First-principles data

With DFT-PBEsol, we obtain for the (010) face of pyrite-type PdSe$_2$ (12.5 Å thin film) a work function Φ of 4.91 eV. Measurements on PdSe2 (puckered pentagonal layered, Pbca) find a work function of 4.88 eV (film, 20 layers, Kelvin probe force microscopy).
With DFT-PBE, we obtain for the (11$\bar{2}$0) face of WMoN$_2$ (space group #194) (5.7 Å thin film) a work function Φ of 4.39 eV.